monoclinic K₂ScInTe₄ [P2/m, no. 10] was studied in r2SCAN, where its average volume per atom equals 34 A^3/atom.
cinnabar-type HgSe [P3121] was studied in r2SCAN+rVV10, where its average volume per atom equals 26 A^3/atom. Measurements on HgSe (F-43m) find a volume of 28.15 Å³/atom (diffraction).
Within HSE06, PON [Pnma] is found to have an average volume per atom of 14 A^3/atom.
HBO2 [R-3m] was studied in HSE06, where its average volume per atom equals 5 A^3/atom. Experiment gives HBO2 (P21/c) a volume of 8.87 Å³/atom (diffraction).